We ran rigid-ion Morse (force field) on orthorhombic BaCa₂O₃ (Immm) (remark: without LO-TO splitting) and found that its highest zone-center phonon frequency is 564 cm-1.

We ran PET-OMAD-S (machine-learned potential) on Zn2HgPI3 (Pm) (remark: without LO-TO splitting) and found that its highest zone-center phonon frequency is 377 cm-1.

When tetragonal Cu₂CdSnTe₄ (I4̄2m) (-0.8% uniaxial strain along [001]) is calculated with GGA-PBEsol (remark: without LO-TO splitting), the highest zone-center phonon frequency is 185 cm-1. In the lab, unstrained Cu2CdSnTe4 (I-42m) shows a highest zone-centre phonon of 196 cm⁻¹ (powder, Raman).

When Sc2SiTe (R-3m) (+2% biaxial strain in the (10-10) plane, other dimensions held) is calculated with HSE06 hybrid DFT (remark: without LO-TO splitting), the highest zone-center phonon frequency is 307 cm-1.

We ran PET-OMAD-S (machine-learned potential) on orthorhombic BaGa₂S₂Se₂ (Cccm) (remark: without LO-TO splitting) and found that its highest zone-center phonon frequency is 358 cm-1.

When CoGe (Pnma) (-2% biaxial strain in the (010) plane) is calculated with r2SCAN meta-GGA (remark: without LO-TO splitting), the highest zone-center phonon frequency is 310 cm-1.

We ran GGA-PBEsol on monoclinic Nb₈Ni₃Ru (C2/m) (remark: without LO-TO splitting) and found that its highest zone-center phonon frequency is 261 cm-1.

When tetragonal BaMgAsF (P4/nmm) (on the lattice of BaMgPF) is calculated with r2SCAN meta-GGA (remark: without LO-TO splitting), the highest zone-center phonon frequency is 336 cm-1.

When rhombohedral LaNiAl₄Ge₂ (R3̄m) (+2% biaxial strain in the (0001) plane) is calculated with MACE-MPA-0 (machine-learned potential) (remark: without LO-TO splitting), the highest zone-center phonon frequency is 289 cm-1.

When hexagonal LiBeP (P6̄m2) is calculated with PET-MAD-S 1.6 (machine-learned potential) (remark: without LO-TO splitting), the highest zone-center phonon frequency is 699 cm-1.

When Pb5SnS4Se2 (P-3m1) (+2.4% biaxial strain in the (11-20) plane, other dimensions held) is calculated with SevenNet-l3i5 (machine-learned potential) (remark: without LO-TO splitting), the highest zone-center phonon frequency is 224 cm-1.

When tetragonal Sc₂PdSi₂ (P4/mbm) is calculated with GGA-PBEsol (remark: without LO-TO splitting), the highest zone-center phonon frequency is 413 cm-1.

When Sc2InSe (R3m) is calculated with GGA-PBEsol (remark: without LO-TO splitting), the highest zone-center phonon frequency is 275 cm-1.

When antimonselite (Sb₂Se₃) (+2% uniaxial strain along [001], other dimensions held) is calculated with r2SCAN+D3(BJ) (remark: without LO-TO splitting), the highest zone-center phonon frequency is 233 cm-1. Measurements on unstrained Sb2Se3 (orthorhombic Pbnm, Pnma) find a highest zone-centre phonon of 213.3 cm⁻¹ (single crystal, Raman spectroscopy).

When LaZnSi (P63/mmc) is calculated with MACE-MPA-0 (machine-learned potential) (remark: without LO-TO splitting), the highest zone-center phonon frequency is 286 cm-1.

When ScCuSi (P63/mmc) (+1.6% biaxial strain in the (0001) plane) is calculated with DFT-LDA (remark: without LO-TO splitting), the highest zone-center phonon frequency is 350 cm-1.